Computed values

crystal  symmetry  system  functional  remark  result  measured
AuGa5Te8  C2  I substituting for Te (site 2 of 4), 1 in 16  HSE06 hybrid DFT  -  calculated widest gap near the Fermi level 0.545 eV; calculated gap between filled and empty levels 0.000 eV  -
InCd3ScO6  #160  sodium substitutional on cadmium (site 2 of 3), 1 in 12  HSE06 hybrid DFT  doubtful: a missing or small moment may come from starting with too little spin, or none  calculated widest gap near the Fermi level 1.962 eV; calculated gap between filled and empty levels 0.000 eV; net spin moment of the cell 0.000 μB; largest spin moment on one atom 0.036 μB  -
GaMnLa3S7  #173  -  HSE12s  not the ground state  calculated widest gap near the Fermi level 2.978 eV; calculated gap between filled and empty levels 2.978 eV; largest spin moment on one atom 4.582 μB  -
ZnN6  #1  boron substitutional on zinc, 1 in 4  HISS  -  calculated widest gap near the Fermi level 3.706 eV; calculated gap between filled and empty levels 3.706 eV; net spin moment of the cell 1 μB; largest spin moment on one atom 0.297 μB  -
Ba2SrCl6  P-62m  I substituting for Cl (12-fold site), 1 in 36  DD-RSH-CAM  -  calculated widest gap near the Fermi level 6.461 eV; calculated gap between filled and empty levels 6.461 eV  -
Ga4TeSe3  Pmn21  neutral Te vacancy, 32-atom cell  HSE06+D3(BJ)  -  calculated widest gap near the Fermi level 0.731 eV; calculated gap between filled and empty levels 0.731 eV  -
wurtzite ZnTe  #186  hafnium substitutional on zinc, 1 in 18  HSE06 hybrid DFT  -  calculated widest gap near the Fermi level 1.567 eV; calculated gap between filled and empty levels 0.430 eV; net spin moment of the cell 2 μB; largest spin moment on one atom 1.100 μB  ZnTe (P63mc): band gap = 2.3 eV (nanostructure, micro-photoluminescence of single nanowires at room temperature)
BiLa3O3  #12  sulfur substitutional on oxygen (site 3 of 3), 16.7% S  r2SCAN meta-GGA  -  calculated widest gap near the Fermi level 0.519 eV; calculated gap between filled and empty levels 0.519 eV  -
ordered CdS0.75Se0.25  #160  zinc substitutional on cadmium (site 1 of 8), 1 in 24  HSE06 hybrid DFT  -  calculated widest gap near the Fermi level 1.631 eV; calculated gap between filled and empty levels 1.631 eV  -
SnS2  #227  -  HSE12s  -  calculated widest gap near the Fermi level 2.192 eV; calculated gap between filled and empty levels 2.192 eV  SnS2 (2H, P-3m1): band gap = 2.2 eV (indirect)
WMoVSe6  -  neutral Se vacancy (next to 1 V and 2 W) in a sheet, 27-atom cell  r2SCAN meta-GGA  -  calculated widest gap near the Fermi level 0.398 eV; calculated gap between filled and empty levels 0.398 eV  -
CdCN2  R-3m  -  SG4  -  calculated widest gap near the Fermi level 2.330 eV; calculated gap between filled and empty levels 2.330 eV  -
Hf2Zr2S7Se  P3m1  neutral S vacancy (site 6 of 7), 48-atom cell  r2SCAN+D3(BJ)  doubtful: the moment doesn't fit the electron count, so bands are partly filled on this k-mesh  calculated widest gap near the Fermi level 0.500 eV; calculated gap between filled and empty levels 0.000 eV  -
CuBa2O2F  #166  -  HSE06 hybrid DFT  -  calculated widest gap near the Fermi level 3.938 eV; calculated gap between filled and empty levels 3.938 eV  -
NiSr2PoO6  #12  -  HSE06 hybrid DFT  doubtful: the cell isn't fully relaxed  calculated widest gap near the Fermi level 0.375 eV; calculated gap between filled and empty levels 0.375 eV  -
tysonite LaF3  #165  -  HSE12s  -  calculated widest gap near the Fermi level 10.65 eV; calculated gap between filled and empty levels 10.65 eV  band gap = 10.0 eV (approximate value)
Sn3PtS5Se3  P3m1  Al substituting for Sn (site 2 of 3), 1 in 9  HSE06+D3(BJ)  -  calculated widest gap near the Fermi level 1.045 eV; calculated gap between filled and empty levels 0.000 eV  -
ScLa3O6  #36  hydrogen substitutional on oxygen (site 1 of 4), 1 in 24  HSE06 hybrid DFT  doubtful: the cells may differ in a second way, such as a distortion that only some of them made, so their differences needn't come from the stated change  calculated widest gap near the Fermi level 4.364 eV; calculated gap between filled and empty levels 0.631 eV  -
MnSr2Si2O7  #113  neutral strontium-on-manganese antisite defect, 48-atom cell  DFT (PBEsol)  -  calculated widest gap near the Fermi level 1.400 eV; calculated gap between filled and empty levels 1.400 eV  -
WSi2O6  #15  iron substitutional on tungsten, 1 in 4  PBEsol+U  doubtful  calculated widest gap near the Fermi level 0.912 eV  -
AlAgO2  #33  phosphorus substitutional on aluminum, 1 in 8  HSE06 hybrid DFT  -  calculated widest gap near the Fermi level 1.805 eV; calculated gap between filled and empty levels 0.000 eV  undoped AlAgO2 (Pna21): band gap = 2.83 eV
AlCr2ScS6  #146  cadmium substitutional on aluminum, 1 in 4  HSE06 hybrid DFT  -  calculated widest gap near the Fermi level 1.145 eV; net spin moment of the cell 23 μB; largest spin moment on one atom 3.059 μB  -
Mg2Cd3Se3Te2  Cm  neutral Te vacancy (next to 1 Cd and 3 Mg), 30-atom cell  vdW-DF-C09  -  calculated widest gap near the Fermi level 0.234 eV; calculated gap between filled and empty levels 0.234 eV  -
AgC2N3  Pnma  -  DSH  -  calculated widest gap near the Fermi level 6.358 eV; calculated gap between filled and empty levels 6.358 eV  -
BiAg2LiCl6  #146  -  DSH  -  calculated widest gap near the Fermi level 5.297 eV; calculated gap between filled and empty levels 5.297 eV  -
orthorhombic MgGeN2  Pna21  Ag substituting for Mg, 1 in 8  DFT-LDA  -  calculated widest gap near the Fermi level 1.917 eV; calculated gap between filled and empty levels 0.000 eV  MgGeN2 (Pna21): band gap = 4.28 eV (film, optical transmittance)
double perovskite NbAlSr2O6  -  antimony substitutional on niobium, 1 in 4  DD-r2SCANH  -  calculated widest gap near the Fermi level 5.340 eV; calculated gap between filled and empty levels 5.340 eV  -
Tl2YRbCl6  #146  -  DFT (PBEsol)  -  calculated widest gap near the Fermi level 4.279 eV; calculated gap between filled and empty levels 4.279 eV  -
SnCdCu2S2Se2  #42  phosphorus substitutional on selenium, 1 in 8  HSE06 hybrid DFT  -  calculated widest gap near the Fermi level 0.693 eV; calculated gap between filled and empty levels 0.000 eV  -
ZnTa2O6  P42/mnm  -  MS0  -  calculated widest gap near the Fermi level 3.277 eV; calculated gap between filled and empty levels 3.277 eV  ZnTa2O6 (Pbcn): band gap = 4.36 eV
AlHg2AgS4  #121  indium substitutional on mercury, 1 in 8  HSE06 hybrid DFT  -  calculated widest gap near the Fermi level 1.454 eV; calculated gap between filled and empty levels 0.000 eV  -
In6Si6PTe17  #8  -  HSE06+D3(BJ)  -  calculated widest gap near the Fermi level 0.884 eV; calculated gap between filled and empty levels 0.000 eV  -